First-principles data

According to r2SCAN+D3(BJ), 1T-NbS2 [P-3m1] (-1.5% uniaxial strain along [0001]) has an average volume per atom of 19 Å³ per atom.
Experimentally, unstrained Bi2GeO5 (Cmc21) has a volume of 14.46 Å³/atom (diffraction). At the PBEsol level, Bi2GeO5 [No. 36] (-1.2% uniaxial strain along [010]) shows an average volume per atom of 14 Å³ per atom.
At the PBEsol level, Y5LaSb6 [No. 12] shows an average volume per atom of 29 Å³ per atom.
At the rev-vdW-DF2 level, NTe [No. 63] (started as Cmcm) shows an average volume per atom of 19 Å³ per atom.
At the GFN1-xTB (tight binding) level, GeSi6C7 [No. 44] shows an average volume per atom of 11 Å³ per atom.
According to LDA, TiMn2Fe5 [I4/mmm] (at 10 GPa) (remark: doubtful) has an average volume per atom of 10 Å³ per atom.
According to WC, Mg2PbSnSe2Te2 [No. 156] (-3% biaxial strain in the (0001) plane) has an average volume per atom of 30 Å³ per atom.
At the r2SCAN level, TiWNiAl5 [P2] shows an average volume per atom of 15 Å³ per atom.
According to PBEsol, Ta2HgO6 [No. 136] has an average volume per atom of 13 Å³ per atom.
According to PET-OMat-S+D3(BJ) (machine-learned potential), ScSbSeTe2 [No. 160] has an average volume per atom of 28 Å³ per atom.
According to r2SCAN+D3(BJ), Nb2Mo3Se10 [Cm] (-1.2% biaxial strain in the (001) plane) has an average volume per atom of 21 Å³ per atom.
As measured, WCoSr2O6 (P21/c) has a volume of 12.39 Å³/atom (diffraction). At the PBEsol level, WCoSr2O6 [No. 225] shows an average volume per atom of 12 Å³ per atom.
In the lab, unstrained Pb3O4 (P42/mbc) shows a volume of 18.20 Å³/atom (293 K, diffraction). At the r2SCAN level, Pb3O4 [No. 55] (-0.5% biaxial strain in the (001) plane) shows an average volume per atom of 17 Å³ per atom.
At the PBEsol level, CoRu2Fe [P4/mmm] shows an average volume per atom of 12 Å³ per atom.
In the lab, HgTe (F-43m) shows a volume of 33.50 Å³/atom (diffraction). According to HSE06, HgTe [P3221] has an average volume per atom of 33 Å³ per atom.
At the PET-OMat-S (machine-learned potential) level, Ti6NiPt [Pm-3] shows an average volume per atom of 16 Å³ per atom.
According to PBEsol, InGaPAs [No. 25] (at 0.5 GPa) has an average volume per atom of 24 Å³ per atom.
At the MACE-MPA-0 (machine-learned potential) level, TlHf2N [No. 160] shows an average volume per atom of 17 Å³ per atom.
At the GFN1-xTB (tight binding) level, In4NAs3 [P3m1] (+2% uniaxial strain along [0001]) shows an average volume per atom of 25 Å³ per atom.
At the r2SCAN level, PdRbCsSe2 [No. 44] shows an average volume per atom of 31 Å³ per atom.
Experiment gives AgZn2Au (Fm-3m) a volume of 15.60 Å³/atom (diffraction). At the LDA level, AgZn2Au [No. 123] shows an average volume per atom of 15 Å³ per atom.
At the PET-MAD-S 1.6 (machine-learned potential) level, W5NbTa2 [No. 65] shows an average volume per atom of 17 Å³ per atom.
At the HSE06 level, SnAg4 [No. 166] shows an average volume per atom of 19 Å³ per atom.
At the r2SCAN level, Li2HgSiSe3Te [P1] (P1 order with 67% unlike pairs) shows an average volume per atom of 26 Å³ per atom.
According to rVV10, C10H14O4Ni [No. 2] has an average volume per atom of 9 Å³ per atom.
According to r2SCAN, Al2Ru [No. 70] (+1.2% uniaxial strain along [010]) has an average volume per atom of 14 Å³ per atom.
At the PBEsol level, SnHgCu2SSe3 [No. 39] shows an average volume per atom of 23 Å³ per atom.
At the PET-OMat-S (machine-learned potential) level, CuAgBrI [No. 156] shows an average volume per atom of 29 Å³ per atom.
At the r2SCAN level, Ni4Cd3Al [I4/mmm] shows an average volume per atom of 14 Å³ per atom.
According to r2SCAN, Sn2MgCaP4 [No. 82] has an average volume per atom of 27 Å³ per atom.
According to SCAN+rVV10, MgCdHg2Te4 [Pmm2] has an average volume per atom of 34 Å³ per atom.
According to PBEsol, GaIn3N4 [No. 166] has an average volume per atom of 12 Å³ per atom.